Cs<sub>4</sub>V<sub>2</sub>O<sub>7</sub> [C2/m] | DFT (r2SCAN) | V/N: 21.8 A^3/atom
TaW [P4/nmm] | DFT (r2SCAN) | N_5d(E<sub>F</sub>) of Ta in states/(eV·Ta atom): 0.57 | N_5d(E<sub>F</sub>) of W in states/(eV·W atom): 0.39
Mo<sub>2</sub>CuGa<sub>5</sub> [Cmmm] | DFT (r2SCAN) | occupation n_4d per Mo atom: 5.6 | occupied Mo 4d band center relative to the Fermi level: -2.34 eV | occupation n_3d per Cu atom: 9.7 | occupied Cu 3d band center relative to the Fermi level: -2.93 eV | occupation n_4s per Ga atom: 1.0 | occupied Ga 4s band center relative to the Fermi level: -7.20 eV
Zr5ZnAl4 [P4/mmm] | DFT (r2SCAN) | shortest Zr–Zn bond length: 2.92 Å | shortest Zr–Al bond length: 2.98 Å
LiVF3 [R3c] | r2SCAN+U | V quadrupolar coupling constant C<sub>Q</sub> (absolute value): 0.088 MHz | highest-frequency V NQR line: 0.019 MHz | fluorine electric field gradient (V<sub>zz</sub>): 5.01 ×10²¹ V/m² | fluorine electric field gradient (EFG) asymmetry parameter: 0.56
Sc2NbAlB8 [P6/mmm] | DFT (r2SCAN) | E<sub>f</sub>: -0.71 eV atom⁻¹
Ba<sub>5</sub>AcS<sub>6</sub> [C2/m] | r2SCAN+rVV10 | maximum ρλ over the transport axes: 51.3 ×10⁻¹⁶ Ω m²
YNiPd [Imma] | DFT (r2SCAN) | DOS at E<sub>F</sub>: 0.46 per eV per atom
RbOH [Cmc2<sub>1</sub>] | DFT (r2SCAN) | valence-band separation E<sub>v1</sub> − E<sub>v2</sub>: 0.11 eV
C<sub>12</sub>H<sub>11</sub>N<sub>5</sub>O<sub>2</sub>S [P-1] | r2SCAN+rVV10 | shortest H–N bond length: 1.06 Å | shortest C–H bond length: 1.08 Å | shortest C–N bond length: 1.29 Å | smallest nitrogen–nitrogen separation d<sub>min</sub>: 1.31 Å | shortest C–O bond length: 1.35 Å | smallest carbon–carbon separation d<sub>min</sub>: 1.38 Å
LaY<sub>2</sub>Ni<sub>4</sub>In<sub>2</sub> [C2/m] | DFT (r2SCAN) | DOS at E<sub>F</sub>: 0.71 per eV per atom
C<sub>14</sub>H<sub>6</sub>Dy<sub>2</sub>K<sub>2</sub>O<sub>18</sub> [P-1] | r2SCAN+rVV10 | occupation n_2p per C atom: 2.3 | occupied C 2p band center relative to the valence band maximum: -5.38 eV | occupation n_2p per O atom: 4.7 | occupied O 2p band center relative to the valence band maximum: -3.18 eV
C<sub>6</sub>H<sub>8</sub>NO<sub>3</sub>P [P2<sub>1</sub>] | r2SCAN+rVV10 | E<sub>f</sub>: -0.57 eV atom⁻¹
NaBaP<sub>3</sub>O<sub>9</sub> [P2<sub>1</sub>2<sub>1</sub>2<sub>1</sub>] | DFT (r2SCAN) | electron effective mass m*: 0.52 mₑ
AlGe [Cm] | DFT (r2SCAN) | bandwidth of hyperbolic dispersion: 1.43 eV | average interband contribution to Im(ε) in the 800–2500 nm range: 7.9
scacchite (MnCl<sub>2</sub>) | r2SCAN+U+rVV10 | largest magnetic moment from the spin density integrated over an atomic sphere: 4.50 μB
V<sub>4</sub>Sn<sub>2</sub>CN [P-3m1] | r2SCAN + spin-orbit coupling | magnetocrystalline anisotropy K: 0.31 MJ/m³ | MCA energy: 0.052 meV per magnetic atom
Sr2ErRuO6 [P21/c] | r2SCAN shifted to the HSE06 gap (remark: 4f levels left out) | theoretical absorption onset relative to the band gap: 0.53 eV | optical absorption edge at 10 μm⁻¹ (direct transitions only): 3.06 eV | α<sub>direct</sub> at λ = 589 nm: 0.00 per μm | ideal PCE at 0.5 μm absorber thickness (direct transitions only): 5.8 %
BaSrIrSi [R3m] | r2SCAN+rVV10 | occupation n_5p per Ba atom: 6.0 | occupied Ba 5p band center relative to the Fermi level: -13.98 eV | occupation n_5d per Ir atom: 8.4 | occupied Ir 5d band center relative to the Fermi level: -2.76 eV | occupation n_3p per Si atom: 3.2 | occupied Si 3p band center relative to the Fermi level: -3.14 eV
Zr<sub>4</sub>RhCu [I422] | DFT (r2SCAN) | maximum ρλ over the transport axes: 16.6 ×10⁻¹⁶ Ω m²
YPd<sub>8</sub>Ga<sub>4</sub> [I4/mmm] | DFT (r2SCAN) | real part of the dielectric constant at a wavelength of 633 nm: -5.7 | imaginary part of the relative permittivity at 633 nm: 17
C<sub>9</sub>H<sub>6</sub>O<sub>3</sub>W [P2<sub>1</sub>/m] | r2SCAN+rVV10 | V/N: 11.0 A^3/atom; vs experiment: volume = 11.76 Å³/atom (208 K, diffraction)
Rh<sub>2</sub>BiSb [P2<sub>1</sub>/c] | DFT (r2SCAN) | bismuth electric field gradient (V<sub>zz</sub>): 23.7 ×10²¹ V/m² | bismuth electric field gradient (EFG) asymmetry parameter: 0.39 | Bi quadrupolar coupling constant C<sub>Q</sub> (absolute value): 242 MHz | highest-frequency Bi NQR line: 39.9 MHz | antimony electric field gradient (V<sub>zz</sub>): 8.64 ×10²¹ V/m² | antimony electric field gradient (EFG) asymmetry parameter: 0.67
Ca2Ag4F9 [C2/c] | DFT (r2SCAN) | V/N: 14.7 A^3/atom